First-principles data

CoVSe4 (space group Cmmm) by BLYP → volume 21.6 Å3/atom
ordered Ta0.5Nb0.5Ni3 (space group #25), under biaxial strain of -1.5% in the (100) plane by SevenNet-l3i5 (machine-learned potential) → volume 12.2 Å3/atom
K5AgS3 (space group #189), under biaxial strain of +1.5% in the (0001) plane by PET-OMat-S (machine-learned potential) → volume 34.9 Å3/atom
BaHgF4 (space group #166), 2 GPa by PET-OMat-S (machine-learned potential) → volume 17.3 Å3/atom
L12 Fe3Ga (space group Pm-3m) by PET-OMat-S (machine-learned potential) → volume 12.2 Å3/atom; vs observed: volume 12.45 Å³/atom (diffraction)
CSi3 (space group #115), 6 GPa by DFT (LDA) → volume 13.9 Å3/atom
GeSb2S2Te2 (space group #8) by DFT (r2SCAN) → volume 30.7 Å3/atom
SrMgFeH6 (space group F-43m) by DFT (PBEsol) → volume 9.1 Å3/atom